{"compound": "Lu2ZrO5", "space_group": "P-1", "method": "HSEsol", "energy of formation [eV/atom]": -3.72}
{"compound": "MgSnN2", "space_group": "Pna21", "system": "(110) surface", "method": "r²SCAN+rVV10", "remark": "may be polar", "surface energy [J/m2]": 2.01}
{"compound": "Y2InSe", "space_group": "P63/mmc", "method": "r²SCAN", "density [g/cm³]": 5.74, "energy above competing phases [meV/atom]": 65, "cohesive energy [eV/atom]": 4.56, "states at Fermi level [per eV per atom]": 0.60}
{"compound": "LaVO4", "space_group": "P21/c", "method": "r²SCAN", "volume [Å³/atom]": 13.9, "experiment": "volume = 13.91 Å³/atom (diffraction)"}
{"compound": "C14 W2Ni3Si", "system": "(11-20) face", "method": "r²SCAN", "remark": "on (11−20), S nearest to Ni and W, H to Ni", "barrier to splitting adsorbed H2S in r2SCAN [eV]": 0.10}
{"compound": "yellow-phase CsSnI3", "system": "(010) face", "method": "r²SCAN+rVV10", "surface energy [J/m2]": 0.22}
{"compound": "Zn3SeS2", "space_group": "Cc", "method": "r²SCAN", "energy of formation [eV/atom]": -0.93}
{"compound": "Mn3Sn", "space_group": "Pm-3m", "system": "(111) face", "method": "r²SCAN", "work function [eV]": 4.16}
{"compound": "Li2MnSiO4", "space_group": "Pmn21", "method": "r²SCAN+U", "calculated least direct gap [eV]": 3.97}
{"compound": "SrBi2", "space_group": "P21/m", "method": "r²SCAN", "density [g/cm³]": 8.06, "energy above competing phases [meV/atom]": -6, "cohesive energy [eV/atom]": 2.83, "states at Fermi level [per eV per atom]": 0.19}
{"compound": "TaRu7", "space_group": "P-6m2", "system": "isolated Ag solute atom", "method": "PBEsol", "heat of solution of Ag [eV]": 1.21, "heat of solution of Ag at saturation [eV]": 1.21, "change of volume by one atom of Ag [Å³]": 2.4}
{"compound": "AsSe2", "space_group": "C2", "system": "(001) face, slab: large", "method": "the study of adsorption in HSE06+D4 (starting from r²SCAN+rVV10's structures)", "adsorption energy of CO by HSE06+D4 [eV]": -0.17}
{"compound": "Bi3Se4", "space_group": "R-3m", "method": "vdW-DF-cx", "density [g/cm³]": 7.90, "energy above competing phases [meV/atom]": 49, "states at Fermi level [per eV per atom]": 0.38}
{"compound": "BaMgO2", "space_group": "Pnma", "method": "r²SCAN", "volume [Å³/atom]": 14.9}
{"compound": "Fe2HfAl", "space_group": "Fm-3m", "system": "(210) face", "method": "r²SCAN", "work function [eV]": 3.99}
{"compound": "Ho2Nb3Si4", "space_group": "Pnma", "system": "(010) surface", "method": "r²SCAN", "surface energy [J/m2]": 1.78}